Pb2SeTe in P4/nmm, +1.6% biaxial strain in the (001) plane
functional: HSE06
calculated electronic band gap: 0.92 eV
observed: unstrained PbSe0.5Te0.5 (alloy, Fm-3m): band gap = 0.3 eV (300 K, optical gap)

cubic Ca3GeO5 in P-43m
functional: HSE06
calculated smallest valence-to-conduction band gap at the same k-point: 4.154 eV

tetragonal Ti4NbV3Si4 in I-42m
functional: r²SCAN
mean density of states in a window of roughly ±0.4 eV centred on E_F: 0.561 states/eV per atom

orthorhombic InBr in Cmcm
functional: HSE06
calculated electronic band gap: 1.77 eV
observed: band gap = 2.13 eV (single crystal, 2 K, wavelength-modulated absorption)

orthorhombic AgGaSSe in I212121
functional: WC
volume per atom: 23.1 Å³ per atom

cubic LiYAuTl in F-43m
functional: LDA
bulk elastic modulus: 90 GPa

Sc3Ni2Ga in P4/mmm
functional: HSE06
calculated electronic band gap: 0.00 eV

InMnVBr6 in P312
functional: HSE06
calculated electronic band gap: 0.00 eV

cubic ordered TaW0.5Mo0.5 in Fm-3m
functional: PBEsol
volume per atom: 16.4 Å³ per atom

rhombohedral LaZnAsO in R-3m
functional: MACE-MPA-0 (machine-learned potential)
volume per atom: 19.6 Å³ per atom

trigonal SrBePH in P3m1
functional: HSE06
conduction-band effective mass: 0.56 m0

tetragonal LaVO4
functional: PBEsol
lattice thermal conductivity (κ_xx + κ_yy + κ_zz)/3 at 300 K: 7.700 W/mK
phonon thermal conductivity κ_ph in the plane normal to c at 300 K: 6.817 W/mK
κ_ph ∥ c at 300 K: 9.467 W/mK
mean phonon thermal conductivity κ_ph at 300 K, excluding phonon-isotope scattering: 7.706 W/mK

tetragonal AgCuIn2Te4 in I-4
functional: HISS+SOC
calculated smallest valence-to-conduction band gap at the same k-point: 0.968 eV

rhombohedral Fe5Ni3 in R32
functional: PBEsol
minimum optical phonon frequency ω_min at the Γ point (imaginary modes negative): 104.4 cm^-1

orthorhombic NiAgSn8 in C222
functional: HSE06
mean density of states in a window of roughly ±0.2 eV centred on E_F: 0.347 states/eV per atom

Sc2Ru3Ga in Cmmm
functional: PET-MAD-S 1.6 (machine-learned potential)
ΔE_f: -0.56 eV/atom

tetragonal Al2SSe2 in I41md
functional: r²SCAN
conduction-band effective mass: 0.41 m0

InAl3P3As in Pmm2
functional: r²SCAN
minimum optical phonon frequency ω_min at the Γ point (imaginary modes negative): 75.53 cm^-1
average electronic part of the relative permittivity: 8.043
isotropically averaged refractive index n(λ → ∞): 2.836

ThCr2Si2-type SrCo2Si2
functional: PBEsol+DMFT
largest lasting magnetic moment of any d shell in the paramagnetic regime: 0.108 μ_B
maximum equal-time d-shell moment: 1.353 μ_B
mass enhancement m*/m: 1.209

B19 TiPt in Pmma, ε_biax = -1% in the (001) plane
functional: PBEsol
volume per atom: 14.9 Å³ per atom
observed: unstrained TiPt (Pm-3m): volume = 16.26 Å³/atom (diffraction)

tetragonal TaNiRhZn in I-4m2
functional: SevenNet-l3i5 (machine-learned potential)
remark: doubtful: it relaxed to a cell whose proportions differ from the given one's by over 8%; without LO-TO splitting
highest-frequency Γ mode without LO–TO splitting: 186 cm^-1

trigonal ReFeNi in P3m1
functional: LDA
remark: not the ground state
mean density of states in a window of roughly ±0.2 eV centred on E_F: 1.188 states/eV per atom
Fermi velocity averaged over the Fermi surface: 3.082 10⁵ m/s
highest spin magnetic moment among all atomic sites: 0.000 μ_B

cubic HfPtNiGa in F-43m
functional: HSE06
remark: without LO-TO splitting
highest-frequency Γ mode without LO–TO splitting: 165 cm^-1

MgCdS2 in P-4m2
functional: PBEsol
calculated electronic band gap: 2.03 eV